Computed values

HSE06 run on CdHg₂Se₂Te [Cmc2₁, orthorhombic], (100) surface, slab thickness = 19.8 Å finished: electron affinity (EA) = 4.65 eV
HSEsol run on tantalum osmium antimonide (TaOsSb) [F4̄3m, cubic], (110) surface, slab thickness = 10.9 Å finished: electron affinity (EA) = 4.18 eV
HISS+SOC run on In₃BAs₂Sb₂ [Cm, monoclinic], (010) surface, slab thickness = 8.4 Å finished: electron affinity (EA) = 3.86 eV
LDA run on ordered Sn₀.₅Ge₀.₅ [P2₁, monoclinic], (001) surface, H-capped slab of thickness 15.1 Å finished: electron affinity (EA) = 4.17 eV
r2SCAN+rVV10 run on GeSe (germanium selenide) [R3̄m, rhombohedral], 2D sheet, number of layers: 3 (remark: doubtful) finished: electron affinity (EA) = 3.55 eV; vs expt.: GeSe (Pnma): electron affinity = 4.27 eV (ionisation energy less the band gap)
PBEsol run on thallium bismuth telluride (Tl₅BiTe₄) [C2/m, monoclinic], (110) surface, slab thickness = 8.8 Å finished: electron affinity (EA) = 3.68 eV
r2SCAN+SOC run on NiSe₂ (nickel diselenide), 2D sheet finished: electron affinity (EA) = 4.93 eV
optB88-vdW run on Sc2SbAsSTe5, sheet (remark: doubtful) finished: electron affinity (EA) = 4.71 eV
HSE06 run on cesium copper sulfide (CsCuS) [Cmcm, orthorhombic], (100) surface, slab thickness = 5.3 Å finished: electron affinity (EA) = 0.63 eV
r2SCAN run on CaInClBr2 [Cmcm], (100) surface, 8.5 Å film finished: electron affinity (EA) = 2.63 eV
PBEsol run on SiGe [P4122], (001) surface, 4.2 Å film, hydrogen-capped finished: electron affinity (EA) = 3.03 eV
PBEsol run on RhPSe [P213], (001) surface, 11.6 Å film finished: electron affinity (EA) = 4.93 eV